Calculated properties

According to PET-MAD-S 1.6 (machine-learned potential), AuCuSn2 (space group P-3m1) (remark: without LO-TO splitting) has a highest phonon wavenumber at q = 0 (without LO–TO splitting) of 204 cm^-1.
According to PBE, Al₃PSb₂ (space group I4̄m2, #119) (remark: without LO-TO splitting) has a highest phonon wavenumber at q = 0 (without LO–TO splitting) of 374 cm^-1.
According to LDA, InTe (indium(II) telluride) (space group P6₃/mmc, #194) (-0.8% axial strain in the [112̄0] direction) (remark: without LO-TO splitting) has a highest phonon wavenumber at q = 0 (without LO–TO splitting) of 215 cm^-1.
According to PW91, wurtzite zinc monosulfide (space group P6₃mc, #186) (remark: without LO-TO splitting) has a highest phonon wavenumber at q = 0 (without LO–TO splitting) of 325 cm^-1. When ZnS (F-43m) is measured, the highest zone-centre phonon is 278 cm⁻¹ (at 16 K, by Raman scattering).
According to r²SCAN, MAX-phase Nb₂CGe (remark: without LO-TO splitting) has a highest phonon wavenumber at q = 0 (without LO–TO splitting) of 600 cm^-1.
According to SevenNet-l3i5+D3(BJ) (machine-learned potential), ordered KCl₀.₅Br₀.₅ (space group R3̄m, #166) (+3% [112̄0] uniaxial strain, lateral dimensions fixed) (remark: without LO-TO splitting) has a highest phonon wavenumber at q = 0 (without LO–TO splitting) of 141 cm^-1.
At the PET-OMat-S (machine-learned potential) level, In₃AlSb₃As (space group Pm, #6) (remark: without LO-TO splitting) shows a highest phonon wavenumber at q = 0 (without LO–TO splitting) of 275 cm^-1.
At the PBEsol level, NbH (niobium monohydride) (space group I4/mmm, #139) ((001) biaxial strain, ε = +0.75%) (remark: without LO-TO splitting) shows a highest phonon wavenumber at q = 0 (without LO–TO splitting) of 1738 cm^-1.
At the PET-MAD-S 1.6 (machine-learned potential) level, Cu2GaBS4 (space group I-4) (remark: without LO-TO splitting) shows a highest phonon wavenumber at q = 0 (without LO–TO splitting) of 571 cm^-1.
According to EAM (force field), Al₂Cu (space group P3̄m1, #164) (remark: without LO-TO splitting) has a highest phonon wavenumber at q = 0 (without LO–TO splitting) of 327 cm^-1.
According to SevenNet-l3i5 (machine-learned potential), CoCu (space group P-6m2) (remark: without LO-TO splitting) has a highest phonon wavenumber at q = 0 (without LO–TO splitting) of 294 cm^-1.
At the PBE level, ordered Ge₀.₂₅Si₀.₇₅ (space group P2/m, #10) (-0.5% axial strain in the [100] direction) (remark: without LO-TO splitting) shows a highest phonon wavenumber at q = 0 (without LO–TO splitting) of 489 cm^-1. When Ge0.25Si0.75 (diamond-type random alloy, Fd-3m) is measured, the highest zone-centre phonon is 502 cm⁻¹ (film, 300 K, Raman scattering).
According to PBEsol, calcite-type AlBO3 (space group R-3c) (remark: without LO-TO splitting) has a highest phonon wavenumber at q = 0 (without LO–TO splitting) of 1246 cm^-1.
According to PET-OMat-S (machine-learned potential), HfSnTi₂O₈ (space group P2, #3) (remark: without LO-TO splitting) has a highest phonon wavenumber at q = 0 (without LO–TO splitting) of 776 cm^-1.
At the GFN1-xTB (tight binding) level, CuPt-ordered In2PAs (space group R3m) (-1% uniaxial strain along [0001]) (remark: without LO-TO splitting) shows a highest phonon wavenumber at q = 0 (without LO–TO splitting) of 328 cm^-1.
According to PET-OMat-S (machine-learned potential), Sr₂GaTaO₆ (strontium gallium tantalate) (space group Fm3̄m, #225) ((110) biaxial strain, ε = +1%) (remark: without LO-TO splitting) has a highest phonon wavenumber at q = 0 (without LO–TO splitting) of 818 cm^-1.